Calculated properties

| formula | symmetry | case | theory | result | experiment |
|---|---|---|---|---|---|
| MoSi2-type Ti2Pd | I4/mmm | -1.5% uniaxial strain along [100] | r2SCAN+SOC | atomic volume 15.9 A^3/atom | unstrained Ti2Pd (I4/mmm): volume = 16.00 Å³/atom (diffraction) |
| TaPt | P4/mmm, #123 | - | PBEsol | C13 193.7 GPa; C33 466.5 GPa; C44 169.8 GPa; Poisson's ratio from the Hill-averaged bulk and shear moduli 0.295; vL (polycrystal) 4.772 km s⁻¹; vt (polycrystal) 2.575 km s⁻¹ | - |
| V₅Ni | Cmmm, #65 | on the lattice of V5Pt | PBEsol | computed energy band gap 0.00 eV | - |
| KInH₂F₄ | I422, #97 | - | PBEsol | hole effective mass (harmonic mean over directions) 0.887 m0 | - |
| Sr₂SH₂ | P-3m1, #164 | - | r²SCAN | average electron effective mass 0.61 m0 | - |
| La₂NdYPd₄ | Cm, #8 | - | LDA+U+SOC | density of states within about 0.4 eV of the Fermi energy 0.726 states/eV per atom; largest local spin magnetic moment μ_spin 2.824 μB; largest absolute orbital contribution to an atom's magnetic moment 3.030 μB | - |
| TaVRh2 | P4/mmm | - | PET-OMat-S (machine-learned potential) | atomic volume 14.8 A^3/atom | - |
| BN | Fmm2, #42 | +1.8% shear strain between [001] and [010] | r2SCAN+rVV10 | energy relative to the unstrained structure -0.036 meV atom⁻¹; shear stress -0.070 GPa | - |
| SnSi₄Ge₂C | Cm, #8 | - | HISS | atomic volume 18.9 A^3/atom | - |
| B4CO4 | I-4 | - | HSE06 | computed Eg^dir 7.353 eV | - |
| BAl₂PAs₂ | I-4m2, #119 | - | PBEsol | atomic volume 18.9 A^3/atom | - |
| GeCd₂Zn₃O₆ | R3, #146 | - | HSE06 | computed energy band gap 2.52 eV | - |
| Co4ZrTaSi4 | Cmmm | +0.8% biaxial strain in the (001) plane | r²SCAN | lattice parameter along the a axis 5.209 angstrom; b-axis length 9.696 angstrom; cell parameter along the c axis 5.146 angstrom; mass density 7.926 g/cm^3; average distance from each atom to its closest neighbor 2.339 angstrom; minimum distance from Ta to its nearest neighbors 2.829 angstrom | - |
| Nb2CSe2 | R-3m | - | r2SCAN+D3(BJ) | density of states within about 0.2 eV of the Fermi energy 0.209 states/eV per atom | - |
| NiTiAl₂ | P3m1, #156 | - | HSE12+SOC | atomic volume 14.5 A^3/atom | - |
| BaSrO₄ | Cmmm, #65 | - | r²SCAN | atomic volume 15.4 A^3/atom | - |